Computed values

Calculations on rhombohedral NbBGe<sub>2</sub> (R3m) with PET-OMat-S (machine-learned potential) (remark: without LO-TO splitting) yield a highest zone-center phonon frequency of 492 cm⁻¹.
Calculations on monoclinic TiV<sub>3</sub>O<sub>8</sub> (Cm) ((001) plane strained biaxially by -3.6%) with rSCAN yield a net magnetic moment of 0.2 μB per atom.
With MACE-MPA-0 (machine-learned potential), we obtain for trigonal HfZrTiN<sub>3</sub> (P3m1) (remark: without LO-TO splitting) a highest zone-center phonon frequency of 509 cm⁻¹.
With PBEsol, we obtain for rhombohedral Hf<sub>3</sub>Zr<sub>3</sub>AlGe (R-3) a density of states within about 0.4 eV of the Fermi level of 1.100 states/eV per atom.
With PBEsol0, we obtain for monoclinic Ce<sub>2</sub>TaPO<sub>8</sub> (Cm) a largest spin moment on one atom of 0.936 μB.
With HSE06@PBE, we obtain for orthorhombic ZnGeN<sub>2</sub> ([001]–[010] shear strain: +4.5%) a computed band gap of 3.2 eV. In the lab, unstrained ZnGeN2 (Pna21) shows a band gap of 3.2 eV (powder, diffuse reflectance at room temperature).
Calculations on tetragonal NiFe (P4/mmm) with PBEsol yield a net magnetic moment of 1.5 μB per atom. Experimentally, Fe0.5Ni0.5 (alloy, Fm-3m) has a saturation moment per atom of 1.56 μB (single crystal, 300 K, disordered, volume magnetization).
With PBE, we obtain for fcc Cu (uniaxially strained by -0.8% along [110]) a density of states within about 0.2 eV of the Fermi level of 0.297 states/eV per atom, a mean Fermi velocity of 10.92 10⁵ m/s, an energy relative to the unstrained cell of 0.368 meV/atom and a uniaxial stress, positive in tension of -1.210 GPa.
With PBEsol, we obtain for NiPd (P-3m1) a lowest optical phonon at the zone centre (negative if imaginary) of 68.73 cm⁻¹.
With PET-OMAD-S (machine-learned potential), we obtain for hexagonal Pt<sub>2</sub>Sb<sub>3</sub> (P6<sub>3</sub>/mmc) (remark: without LO-TO splitting) a highest zone-center phonon frequency of 158 cm⁻¹.
With PBE, we obtain for monoclinic GaAl<sub>2</sub>P<sub>2</sub>As (Cm) ((001) plane strained biaxially by +1%) a lattice constant a of 20.66 Å, a lattice constant b of 3.977 Å, a lattice constant c of 6.445 Å, a density of 3.267 g/cm³, a mean distance to the nearest neighbour of 2.411 Å and a shortest distance from Ga to its first shell of neighbours of 2.396 Å.
With PBE, we obtain for orthorhombic ordered Hf<sub>0.5</sub>Zr<sub>1.5</sub>CN (Pmm2) (remark: doubtful: it includes the strain energy of another functional's geometry) a formation energy of -1.5 eV per atom.
With r2SCAN, we obtain for PbRu2NbO6 (P4/mmm) (remark: doubtful: it includes the strain energy of another functional's geometry) a formation energy of -1.0 eV per atom.
With PBEsol, we obtain for orthorhombic ordered Ge<sub>0.5</sub>Sn<sub>0.5</sub>HfC (Imm2) a density of 8.447 g/cm³, a mean distance to the nearest neighbour of 2.245 Å, a lattice constant a of 3.590 Å, a lattice constant b of 11.22 Å, a lattice constant c of 5.585 Å and a mean distance from the Hf site to its 3 nearest neighbours of 2.149 Å.
Calculations on monoclinic Ti<sub>4</sub>CN<sub>3</sub> (C2/m) ((010)-plane biaxial strain: +2%, cell clamped out of plane) with PBE yield a density of states within about 0.2 eV of the Fermi level of 0.399 states/eV per atom, an energy relative to the unstrained cell of 15.15 meV/atom and a mean in-plane stress, positive in tension of 12.04 GPa.
With rev-vdW-DF2, we obtain for monoclinic NaCrO<sub>2</sub> (C2/m) (at the lattice parameters of CuCrO<sub>2</sub>) a largest spin moment on one atom of 2.622 μB.
With RPBE, we obtain for trigonal PbSiGe<sub>2</sub> (P3m1) (uniaxially strained by -1.6% along [1-100]) (remark: doubtful: the k-mesh, or the interpolation on it, may be too coarse) a density of states within about 0.2 eV of the Fermi level of 0.133 states/eV per atom.
Calculations on tetragonal ordered InP<sub>0.25</sub>Sb<sub>0.75</sub> (P-4m2) (at the lattice parameters of In<sub>4</sub>AsSb<sub>3</sub>) with PBEsol yield a bulk modulus of 42 GPa.
Calculations on monoclinic TiSn<sub>2</sub>S<sub>3</sub>Se<sub>3</sub> (Cm) with HSE06 yield a computed smallest direct gap of 1.225 eV.
With PBE, we obtain for cubic ordered Mg<sub>0.5</sub>Zn<sub>0.5</sub>Al<sub>2</sub>O<sub>4</sub> (F-43m) (remark: doubtful: it includes the strain energy of another functional's geometry) a formation energy of -2.7 eV per atom.
Calculations on cubic HfNiSi (F-43m) (uniaxially strained by +1.5% along [001]) with PBEsol yield an energy relative to the unstrained cell of 2.474 meV/atom and a uniaxial stress, positive in tension of 3.417 GPa.
Calculations on tetragonal Pb<sub>3</sub>Zr<sub>2</sub>SnO<sub>9</sub> (P4/mmm) (under an applied pressure of 4 GPa) with r2SCAN yield a lattice constant a of 4.114 Å, a lattice constant c of 12.27 Å, a density of 8.535 g/cm³, a mean distance to the nearest neighbour of 2.210 Å and a mean distance from the Pb site to its 12 nearest neighbours of 2.903 Å.
With PBEsol, we obtain for trigonal Cd<sub>3</sub>MnAs<sub>2</sub>I<sub>2</sub> (P3m1) (uniaxially strained by +2% along [1-100]) a mean transverse strain of -0.729 %.
Calculations on monoclinic Ag<sub>3</sub>In<sub>3</sub>SnSb (Pm) with r2SCAN yield a volume of 24 Å³ per atom.
Calculations on rhombohedral ZrMoN<sub>2</sub> (R-3m) with TPSS (remark: doubtful: it includes the strain energy of another functional's geometry) yield a formation energy of -1.0 eV per atom.
With PBE+D3(BJ), we obtain for trigonal ordered MoS<sub>0.75</sub>Se<sub>1.25</sub> (P3m1) a lattice constant a of 3.227 Å, a lattice constant c of 24.92 Å, a density of 6.465 g/cm³ and a mean distance to the nearest neighbour of 2.464 Å.
Calculations on NaCl-type AgCl with PBEsol yield a shear modulus (Hill average) of 7.61 GPa, a Young's modulus (Hill average) of 21.86 GPa, an elastic constant C11 of 77.98 GPa, an elastic constant C12 of 46.55 GPa and an elastic constant C44 of 4.47 GPa. In experiments on it, the shear modulus is 8.1 GPa (rocksalt), the Young's modulus is 19.99 GPa (single crystal), the C11 is 59.6 GPa (single crystal), the C12 is 36.1 GPa (cubic, single crystal, 298 K) and the C44 is 6.25 GPa (single crystal, 293 K, ultrasonic).
With PBE, we obtain for cubic V<sub>3</sub>Cu<sub>3</sub>B (Fd-3m) a volume of 12 Å³ per atom.
Calculations on tetragonal PbTiO<sub>3</sub> ((001) plane strained biaxially by -2%) with PBEsol yield a volume of 13 Å³ per atom. Measurements on unstrained PbTiO3 (P4mm) find a volume of 12.66 Å³/atom (90 K, diffraction).
Calculations on rhombohedral K<sub>4</sub>PtPdF<sub>12</sub> (R-3m) with PET-MAD-S 1.6 (machine-learned potential) yield a bulk modulus of 24 GPa.
Calculations on rhombohedral CuInSSe (R3m) with HSE06 yield a computed band gap of 0.3 eV. Experiment gives CuInSSe (I-42d) a band gap of 1.25 eV (powder, diffuse reflectance).
With PET-MAD-S 1.6 (machine-learned potential), we obtain for orthorhombic ZrTa<sub>3</sub>Si<sub>2</sub> (Pmc2<sub>1</sub>) ((001) plane strained biaxially by +3%) a volume of 17 Å³ per atom.